compound	space group	case	functional	remark	result	expt.
Cu3AsS4	I-42m	Rh_As, 1 in 4	PET-OMat-S (machine-learned potential)	-	energy of substitution -0.09 eV	-
rock-salt SnTe	Fm-3m	Ca substituting for Sn, 1 in 16	r2SCAN meta-GGA	-	unit cell dimension a 6.378 Å; mean dopant-site bond length (CN = 6) 3.185 Å; change in average atomic volume 0.309 %	-
NbRh8	I4/mmm	-	GGA-PBEsol	-	c33 429.5 GPa; c44 197.4 GPa; Poisson's ratio (Voigt–Reuss–Hill average) 0.265; polycrystalline longitudinal sound velocity 6.374 km s⁻¹; polycrystalline shear wave velocity 3.603 km s⁻¹; Debye temperature from elastic wave velocities 496.6 K	-
LiRuO3	P2_1/m	-	PBEsol+DMFT	-	calculated band-gap energy 0.00 eV	-
Fe8Zn	I4/mmm	(110) surface, 11.9 Å film	HSE06 hybrid DFT	-	work function 4.60 eV	-
Ba2ZrTiO6	P4mm	neutral Zr interstitial, 30-atom cell	HSE06 hybrid DFT	-	calculated largest energy gap near the Fermi level 2.611 eV; calculated E_gap (HOMO-LUMO) 0.578 eV; net spin magnetization integrated over the cell 2 μ_B; maximum local spin moment 0.704 μ_B	undoped Ba2ZrTiO6 (alloy, Pm-3m): band gap = 3.3 eV (diffuse reflectance)
Ir2Ni4In2C	P4/mmm	neutral In-on-Ir antisite, 36-atom cell, from the pure elements	HSE06 hybrid DFT	doubtful: it includes the strain energy of another functional's geometry	ΔE_f 1.57 eV	-
GaAl2As2Sb	Imm2	-	r2SCAN+D3(BJ)-ATM	-	direction-averaged hole mass m_h (harmonic mean) 0.214 mₑ	-
TaNb4	I4/m	-	GGA-PBEsol	-	c33 272.0 GPa; c44 28.86 GPa; Poisson's ratio (Voigt–Reuss–Hill average) 0.400; polycrystalline longitudinal sound velocity 4.796 km s⁻¹; polycrystalline shear wave velocity 1.958 km s⁻¹; Debye temperature from elastic wave velocities 254.0 K	Nb0.8Ta0.2 (alloy, Im-3m): Debye temperature = 257 K (calorimetric, low-temperature specific heat)
(010)-oriented Y6SbTe3S2 surface	C2/m	12.3 Å film	HSE06 hybrid DFT	-	work function 2.79 eV	-
Zr3PtNi2Zn3	P-62m	(10-10) surface, 18.0 Å film	HSE06 hybrid DFT	-	density of electronic states g(E) within roughly 0.2 eV on either side of the Fermi level 0.564 states/eV per atom	-
SrSnS2F	P4/nmm	(100) surface, 3.9 Å film	r2SCAN+SOC	-	work function 5.07 eV	-
TaPt3Se6Te2	P3m1	-	r2SCAN+rVV10	-	density of electronic states g(E) within roughly 0.4 eV on either side of the Fermi level 0.343 states/eV per atom	-
(10-10)-oriented Sc4Rh2CuZn surface	R-3m	6.6 Å film	WC	doubtful: it includes the strain energy of another functional's geometry	surface energy 1.63 J m⁻²	-
Ba2Ge2AsP3	C2	-	HSE06 hybrid DFT	-	calculated band-gap energy 1.03 eV	-
(001)-oriented PdAu4Ag4 surface	I4/mmm	8.0 Å film	GGA-PBEsol	-	work function 4.78 eV	-
In5Ga3Te4Se4	P3m1	As substituting for Se (site 2 of 4), 1 in 12	HSE06+D3(BJ)	doubtful: it includes the strain energy of another functional's geometry	energy of substitution 1.42 eV	-
heazlewoodite (trinickel disulfide)	-	(0001) surface plane, 7.0 Å film	r2SCAN+rVV10	-	work function 5.42 eV	-
(010)-oriented MgHgZnS3 surface	Imm2	4.0 Å film	HSE06 hybrid DFT	-	mean nearest-neighbor separation 2.335 Å; separation of the film's two opposite outermost atomic planes 2.352 Å; minimum interatomic distance 2.249 Å	-
(010)-oriented MgCdHgS3 surface	Imm2	4.1 Å film	GGA-PBEsol	-	electron affinity (EA) 4.00 eV	-
Mg5S4Se	I4/mmm	-	GGA-PBEsol	-	formation energy from the elements -1.43 eV per atom	-
Au3Sn2Sb2	C2/m	-	vdW-DF3-opt1	-	density of electronic states g(E) within roughly 0.2 eV on either side of the Fermi level 0.416 states/eV per atom	-
scandium sesquisulfide	Fddd	Ru_Sc (site 2 of 2), 1 in 16	r2SCAN meta-GGA	-	unit cell dimension a 7.364 Å; b lattice parameter 10.34 Å; unit cell dimension c 22.08 Å; mean dopant-site bond length (CN = 6) 2.471 Å; change in average atomic volume -1.617 %	-
Nb2VAu2	I4/mmm	Mo_V, 1 in 5	GGA-PBEsol	-	energy of substitution -0.26 eV	-
Mn5Si3-type Y5Si3	-	Cr_Y (15-fold site), 1 in 20	HISS	-	density of electronic states g(E) within roughly 0.4 eV on either side of the Fermi level 0.383 states/eV per atom; near-E_F spin polarization 1.52 %; net spin magnetization integrated over the cell 2.784 μ_B; maximum local spin moment 4.119 μ_B	-
NaLi3H12Si8O24	P1	-	HSE06 hybrid DFT	-	calculated band-gap energy 7.11 eV	-
In4P3Sb	P1	V_P× (site 1 of 3), 32-atom cell, from the pure elements	r2SCAN meta-GGA	-	ΔE_f 2.76 eV	-
(110)-oriented Sr2Ca surface	I4/mmm	8.7 Å film	HSE12	doubtful: it includes the strain energy of another functional's geometry	surface energy 0.36 J m⁻²	-
(110)-oriented Y4IrAg3 surface	P4/mmm	12.4 Å film	GGA-PBEsol	-	surface energy 1.10 J m⁻²	-
Sn2BO3Cl	P321	-	DFT-LDA	-	calculated band-gap energy 2.75 eV	-
NbAu4	I4/m	(110) surface, 4.5 Å film	vdW-DF-C09	-	work function 4.69 eV	-
Pd2Ag2Al	I4/mmm	-	SCAN+rVV10	-	density of electronic states g(E) within roughly 0.4 eV on either side of the Fermi level 0.265 states/eV per atom	-